Calculated properties

Cs2LiYI6 (Fm-3m), +1% uniaxial strain along [110]
functional: HSE06 hybrid DFT
remark: doubtful
directionally averaged hole effective mass (harmonic mean): 0.909 m_e

NbOF2 (P4/mmm)
functional: PBEsol+DMFT
long-time d-shell moment in the paramagnet (maximum over sites): 0.881 Bohr magnetons
maximum equal-time d-shell moment: 1.446 Bohr magnetons
m*/m_band: 5.351

CrAl (Fd-3m)
functional: WC
volume per atom: 12.8 Å³/atom

PbGeS3 (P-31m)
functional: r2SCAN+rVV10
volume per atom: 24.2 Å³/atom

PbCd2SnSe4 (Pmmm)
functional: mBEEF
enthalpy of formation: -0.43 eV atom⁻¹

Co7RhNi2 (P3m1)
functional: r2SCAN meta-GGA
magnetization M: 1.47 Bohr magnetons per atom

C3H20Cl2N2O5Pt (P-1), at 1.5 GPa
functional: MACE-MPA-0+D3(BJ) (machine-learned potential)
volume per atom: 8.7 Å³/atom
experiment: C3H20Cl2N2O5Pt (P-1) at ambient pressure: volume = 9.32 Å³/atom (150 K, diffraction)

SnBrCl (Cmmm)
functional: PET-MAD-S 1.6 (machine-learned potential)
lowest q = 0 optical phonon frequency ν_opt (minus sign if imaginary): -33.56 cm^-1

TaSn2 (P6422)
functional: vdW-DF2
mean density of states in a window of roughly ±0.2 eV centred on E_F: 0.499 states/eV per atom

Cu4HfGeO8 (C2/m)
functional: SevenNet-l3i5 (machine-learned potential)
remark: without LO-TO splitting
highest Γ-point phonon frequency: 651 cm^-1

NiVO4 (P2/c), on the lattice of FeVO4
functional: r2SCAN meta-GGA
magnetization M: 0.17 Bohr magnetons per atom

In2NP (R3m), at 8 GPa
functional: PBEsol+D3(BJ)
mean density of states in a window of roughly ±0.2 eV centred on E_F: 0.116 states/eV per atom

LaMnNP (P4/nmm), -1.5% biaxial strain in the (001) plane
functional: r2SCAN meta-GGA
magnetization M: 0.47 Bohr magnetons per atom

Ti2S3Te (P3m1)
functional: r2SCAN+D3(BJ)
a: 3.482 Å
unit-cell edge length c: 11.99 Å
density: 4.211 g cm⁻³
⟨d_NN⟩: 2.472 Å
smallest first-neighbour distance of sulfur: 2.374 Å
maximum distance from S to its first-shell neighbors: 2.440 Å

FeCl2F6 (R-3), at 3 GPa
functional: r2SCAN+D3(BJ)
volume per atom: 13.3 Å³/atom

Fe2ZrGe2 (I4/mmm)
functional: AM05
remark: doubtful: it includes the strain energy of another functional's geometry
enthalpy of formation: -0.43 eV atom⁻¹

V2CoGa (Ama2)
functional: MACE-MPA-0 (machine-learned potential)
enthalpy of formation: -0.19 eV atom⁻¹

Sc3As2Se (P-3m1)
functional: HSE12s
calculated E_g: 0.00 eV

Ti2MoWAg6Al6 (Fmmm), +2.4% uniaxial strain along [010], other dimensions held
functional: EAM (force field)
E(ε) − E(0): 3.281 meV/atom
uniaxial stress (tension positive): 2.416 GPa

Nb2Mn2FeAl (Cmcm)
functional: HSE06 hybrid DFT
remark: doubtful: it includes the strain energy of another functional's geometry
enthalpy of formation: 0.24 eV atom⁻¹

NiAlSn (I4mm)
functional: r2SCAN meta-GGA
mean density of states in a window of roughly ±0.2 eV centred on E_F: 0.491 states/eV per atom
average v_F: 7.408 10⁵ m/s

MgSc2Co (P4/mmm)
functional: WC
magnetization M: 0.12 Bohr magnetons per atom

CdCu2I4 (I-42m)
functional: MACE-MPA-0+D3(BJ) (machine-learned potential)
volume per atom: 31.9 Å³/atom

LaZnGeI (R-3m), +3.6% biaxial strain in the (0001) plane
functional: vdW-DF-C09
calculated E_g: 0.38 eV